With r²SCAN, we obtain for zinc-blende CdS a volume of 25.4 Å³/atom. In the lab, it shows a volume of 24.81 Å³/atom (diffraction).

Calculations on Cs2BeTiO4 (No. 216) with PBE0 yield a theoretical band gap of 6.90 eV.

With r2SCAN+rVV10, we obtain for Os2AgB3 (No. 164) a magnetic moment of 0.00 μB/atom.

With HSE06, we obtain for ScInMoO6 (No. 30) a theoretical least direct gap of 3.33 eV.

Calculations on Ti3NiN (No. 63) with r²SCAN yield a formation energy of -1.06 eV/atom.

Calculations on Nb2B2C (No. 166) with r²SCAN yield a bulk modulus of 303 GPa.

Calculations on CoTe (P4/nmm) (double counting: fixed, bands: r2scan, kelvin: 600) with r2SCAN+DMFT at 600 K with a fixed double counting (remark: with mostly assumed scattering) yield a paramagnet's electronic thermal conductivity at 600 K by DMFT of 20.0 W/(m K).

Calculations on Li3Ti4PdPt3In3Sn (R3m) with HSE06 yield a theoretical band gap of 1.09 eV.

With r2SCAN+rVV10, we obtain for Na3Sc3Zr2O6N2 (No. 166) a bulk modulus of 137 GPa.

Calculations on SnTaS2 (No. 166) with r²SCAN yield a magnetic moment of 0.00 μB/atom.

With r²SCAN, we obtain for GeO2 (No. 162) a magnetic moment of 0.00 μB/atom.

With Eliashberg theory (on r2SCAN's linear response, with PBEsol's spin-orbit correction), we obtain for Hf6O (No. 148) a Sommerfeld coefficient γ in r2SCAN, with any correction for spin-orbit coupling of 5.11 mJ/(mol K²), a superconducting temperature by anisotropic Eliashberg theory in r2SCAN, with any correction for spin-orbit coupling of 0.0 K, an electron-phonon coupling λ of 0.21, a superconducting temperature by isotropic Eliashberg theory of 0.0 K, a product of λ and the phonons' mean square energy in r2SCAN, with any correction for spin-orbit coupling of 47 meV² and a logarithmic mean energy of the phonons that couple in r2SCAN, with any correction for spin-orbit coupling of 12.0 meV.

With PBEsol, we obtain for LiNi2P2 (No. 139) a shear modulus of 47 GPa and a Young's modulus of 125 GPa.

Calculations on Sn2Ta2O9 (C2/c) with r²SCAN yield a shear modulus of 83 GPa and a Young's modulus of 212 GPa.

Calculations on MgBe2S3 (No. 36) (temperature: 300) with r²SCAN yield a lattice thermal conductivity in its best direction at 300 K by the Boltzmann equation in r2SCAN of 26.42 W/(m K), a mean lattice thermal conductivity with one isotope of each element at 300 K by the Boltzmann equation in r2SCAN of 26.07 W/(m K), a share of the heat-carrying phonons' scattering that is by four-phonon collisions at 300 K by the Boltzmann equation in r2SCAN of 5.4 %, a free path beyond which half of the heat is carried at 300 K by the Boltzmann equation in r2SCAN of 187.5 nm, a lattice thermal conductivity along a at 300 K by the Boltzmann equation in r2SCAN of 23.44 W/(m K) and a lattice thermal conductivity along b at 300 K by the Boltzmann equation in r2SCAN of 26.25 W/(m K).

With r2SCAN's bands fitted to HSE06's (with spin-orbit coupling), we obtain for tetragonal AgInS2 (temperature: 600, bands: hse06, carriers: holes, doping: 19) a band gap of the bands used, in HSE06 with spin-orbit coupling of 1.49 eV.

With HSE06, we obtain for ScOF (No. 166) a theoretical band gap of 6.25 eV.

With r2SCAN+rVV10, we obtain for the (0001) LiBeP surface (No. 160) a surface energy of 0.68 J/m2.

With r²SCAN, we obtain for Mn3Al5N8 (No. 156) a magnetic moment of 0.00 μB/atom.

With HSE06, we obtain for SrAl2GeO6 (No. 14) a theoretical least direct gap of 5.60 eV.

With r²SCAN, we obtain for BaLaO2 (I41/amd) a volume of 18.9 Å³/atom.

With r²SCAN, we obtain for the (311) V3AlH surface (No. 136) a surface energy of 2.38 J/m2.

With HSE06, we obtain for Au2S (No. 224) a theoretical least direct gap of 2.89 eV.

With HSE06, we obtain for PbSnO4 (No. 18) a theoretical least direct gap of 1.55 eV and a density of 8.55 g/cm³.

With r2SCAN, with a core hole, we obtain for NaCl-type BaO a mean O 1s binding energy with a core hole of 527.19 eV and a range of the O 1s binding energies over the sites of 0.00 eV.

With DD-r2SCANH with spin-orbit coupling, we obtain for AgCuHgZnBr6 (No. 3) an excess of the least direct gap over the band gap by DD-r2SCANH of 0.00 eV.

With HSE06, we obtain for Ce2O2Se (No. 139) a theoretical least direct gap of 2.64 eV.

Calculations on Nb3SiC3 (No. 194) with PBEsol yield a bulk modulus of 268 GPa.

Calculations on WO3 (R3c) with r²SCAN (remark: without LO-TO splitting) yield a highest zone-center phonon of 1072 cm-1.

Calculations on the (100) LiTaN2 surface (No. 122) with r²SCAN yield an ionization potential of 3.88 eV.

With ensemble Monte Carlo (on r2SCAN's valleys corrected by HSE06), we obtain for Li2Cd3GeTe3SeS2 (P1) (bands: hse06, direction: fastest, kelvin: 300, field: 100, length: 50) an electron mobility along the field by Monte Carlo of 140 cm²/(V s).

With PBEsol, we obtain for Sc2GaGeO2 (No. 115) a formation energy of -2.15 eV/atom.